DFT results

NaMnSb (space group P4/nmm, no. 129)
functional: HSE06 hybrid DFT
calculated VBM–CBM gap: 1.33 eV

Ac2SeF4 (space group P4mm)
functional: r²SCANh
calculated VBM–CBM gap: 3.56 eV

PdPtSi (space group I-4m2, no. 119)
functional: r2SCAN meta-GGA
calculated VBM–CBM gap: 0.00 eV

ordered Cs₁.₅Na₀.₅CN (space group P-3m1, no. 164)
functional: HSE06 hybrid DFT
calculated VBM–CBM gap: 0.47 eV

boehmite (AlO(OH)) (space group Cmc2₁, no. 36)
functional: r2SCAN meta-GGA
calculated VBM–CBM gap: 6.18 eV

CsBa₂Br₅ (space group P2₁/c, no. 14)
functional: HSEsol
calculated VBM–CBM gap: 5.60 eV

CoRhAs (space group Pnma, no. 62)
functional: r2SCAN meta-GGA
calculated VBM–CBM gap: 0.00 eV

(C₂N₄Cl₂)(Cl₂) (space group P-1, no. 2)
functional: HSE06 hybrid DFT
calculated VBM–CBM gap: 2.89 eV

LiCaAuC₄ (space group C2, no. 5)
functional: DD-r²SCANH with spin-orbit coupling
calculated VBM–CBM gap: 4.19 eV

Hf(SO4)(TeO3) (space group P3)
functional: HSE06 hybrid DFT
calculated VBM–CBM gap: 6.26 eV

SrCd₂As₂ (space group P-3m1, no. 164)
functional: HSE06 hybrid DFT
calculated VBM–CBM gap: 0.93 eV

CaLa2SnO6 (space group P21/c)
functional: GGA-PBE
calculated VBM–CBM gap: 3.93 eV

ZrNCl (space group R-3m, no. 166)
functional: HSE06 hybrid DFT
calculated VBM–CBM gap: 2.73 eV
experimental value: band gap = 2.5 eV

Rb2SCl6 (space group Fm-3m)
functional: HSE06 hybrid DFT
calculated VBM–CBM gap: 2.73 eV

B2 LaMg
functional: GGA-PBE
calculated VBM–CBM gap: 0.00 eV
experimental value: band gap = 0 eV (a metal, no gap)

NaSnAs (space group R3m, no. 160)
functional: r²SCAN+rVV10
calculated VBM–CBM gap: 0.46 eV
experimental value: NaSnAs (P63mc): band gap = 0.65 eV (powder, diffuse reflectance)

CaCuI₃ (space group P-3m1, no. 164)
functional: HSE06 hybrid DFT
calculated VBM–CBM gap: 3.20 eV

BiI₃ (space group P-31m, no. 162)
functional: HSE06 hybrid DFT
calculated VBM–CBM gap: 2.88 eV
experimental value: BiI3 (R-3): optical gap = 1.68 eV (UV-Vis)

Tl₂Ca(CO₃)₂ (space group P-6m2, no. 187)
functional: optB86b-vdW
calculated VBM–CBM gap: 2.05 eV

V₃Mn₃BeGe₂ (space group P-62m, no. 189)
functional: r2SCAN meta-GGA
calculated VBM–CBM gap: 0.00 eV

PbCu₂Sc₂O₅ (space group P2₁/m, no. 11)
functional: HSE06 hybrid DFT
calculated VBM–CBM gap: 2.32 eV

UAu₂ (space group P6/mmm, no. 191)
functional: r2SCAN meta-GGA
calculated VBM–CBM gap: 0.00 eV

stibivanite-2M (VSb₂O₅)
functional: r²SCAN+U
calculated VBM–CBM gap: 1.27 eV

Li₄SbS₂I₃ (space group P2₁, no. 4)
functional: HSE06 hybrid DFT
calculated VBM–CBM gap: 2.66 eV